Computed values

Within PET-OMat-S (machine-learned potential), Zn2SnSe3S in Cm is found to have a volume of 25.9 Å3/atom.
Within r2SCAN meta-GGA, Na₃MoO₃F₃ in R3 (-4.5% (0001) biaxial strain, out-of-plane dimension fixed) is found to have a calculated bandgap energy of 4.53 eV.
AlB₂N₃ in Cmc2₁ (P = 12 GPa) was studied in r2SCAN meta-GGA, where its softest optical mode frequency at q = 0 (negative if unstable) equals 215.8 cm⁻¹, its average lattice thermal conductivity at 300 K equals 142.3 W/m-K and its Tr(κL)/3 at 300 K with zero isotopic mass variance equals 149.4 W/m-K.
Within WC, Y₂ZrScP₂ in Immm (-1.6% (001) biaxial strain) is found to have a N(E) within ~0.2 eV of EF of 1.066 states/eV per atom, an energy relative to the unstrained structure of 5.939 meV per atom and an avg. in-plane stress (+ = tension) of -3.437 GPa.
Within r2SCAN meta-GGA, CdMgSTe in Pmm2 (-2.25% (100) biaxial strain) is found to have an energy relative to the unstrained structure of 6.923 meV per atom and an avg. in-plane stress (+ = tension) of -1.692 GPa.
Cu₂SiS₃ in Imm2 (-2.25% (010) biaxial strain) was studied in HSE06 hybrid DFT, where its calculated bandgap energy equals 1.40 eV. Experiment gives unstrained Cu2SiS3 (Cc) a band gap of 2.56 eV (powder).
SiO2 in Ibam was studied in r2SCAN meta-GGA, where its first-shell O bond distance (max.) equals 1.622 Å.
Within PET-OMat-S (machine-learned potential), ZrScInAl in I4/mmm is found to have an enthalpy of formation of -0.39 eV atom⁻¹.